DFT results

3R-MoSe2 in R3m, -3% biaxial strain in the (0001) plane, other dimensions held / HSE06@PBE / theoretical electronic band gap 1.1 eV; vs lab value: MoSe2 (3-layer polytype, R3m): optical gap 1.51 eV (nanostructure, 2 layers, photoluminescence)
Tl3SbTe3 in R3m, +1.5% shear strain between [1-100] and [0001] / DFT-PBE / theoretical electronic band gap 0.6 eV
Sn3Hf3N8 in Imm2 / HSE06@PBE / theoretical electronic band gap 2.2 eV
SnGeTe2 in C2/m, C2/m order / hybrid DFT (HSE06) / theoretical electronic band gap 0.4 eV
Zr2GeSiO8 in I-4 / DFT (LDA) / theoretical electronic band gap 4.2 eV
ZrSiO4 in P-3m1 / PBE0 / theoretical electronic band gap 6.2 eV; vs lab value: ZrSiO4 (body-centred tetragonal, I41/amd): band gap 6.5 eV (approximate experimental value)
Mg2ZrTiO6 in Pmm2 / PW91 / theoretical electronic band gap 2.7 eV
Fe2OSe in Cmmm, +2% biaxial strain in the (001) plane / DFT-PBEsol / theoretical electronic band gap 0.0 eV
Zr3TiO8 in C222 / DFT-PBE / theoretical electronic band gap 2.9 eV
Ba2BiTaO6 in R-3, -1% biaxial strain in the (0001) plane / DFT-PBE / theoretical electronic band gap 2.6 eV; vs lab value: Ba2BiTaO6 (R-3): band gap 3.2 eV (film, 40 nm, optical absorption)
Co2ZrSi2 in I4/mmm, +3% biaxial strain in the (001) plane, other dimensions held / DFT (r2SCAN) / theoretical electronic band gap 0.0 eV
In3Ga5Se6S2 in P3m1, -1% biaxial strain in the (0001) plane / HSE06@PBE / theoretical electronic band gap 1.7 eV
Li4SrSe2I2 in P4/mmm, -2% uniaxial strain along [110] / RPBE / theoretical electronic band gap 2.4 eV
Ba2LaTaO6 in Pmm2, at 8 GPa / mBJ / theoretical electronic band gap 3.0 eV
Ag3Cu9Sn4 in Pm / PBE+D3(BJ) / theoretical electronic band gap 0.0 eV
MoTe2 in Pa-3 / r2SCAN+rVV10 / theoretical electronic band gap 0.0 eV; vs lab value: MoTe2 (2H): band gap 1.0 eV (bulk, approximate value)
YSc2N3 in Immm / PBE+rVV10L / theoretical electronic band gap 0.0 eV
ScSr2VO6 in P4/mmm / TPSS / theoretical electronic band gap 0.0 eV
Si11C in Cm, +4.5% shear strain between [010] and [001] / WC / theoretical electronic band gap 0.0 eV
GaAlN2 in P3m1 / hybrid DFT (HSE06) / theoretical electronic band gap 4.2 eV
w-BN, -2.25% biaxial strain in the (0001) plane, other dimensions held / B3PW91 / theoretical electronic band gap 6.8 eV; vs lab value: unstrained BN (hexagonal, P63/mmc): band gap 5.9 eV (direct)
SnTi2O6 in C222 / DFT (r2SCAN) / theoretical electronic band gap 3.9 eV
tetragonal PbTiO3 in P4mm, +2% biaxial strain in the (001) plane / GLLB-SC / theoretical electronic band gap 3.1 eV
Ga2PAs in P3m1, +1.6% biaxial strain in the (0001) plane / HSE06@PBE / theoretical electronic band gap 1.3 eV; vs lab value: unstrained Ga2PAs (alloy, F-43m): band gap 2.0 eV (300 K)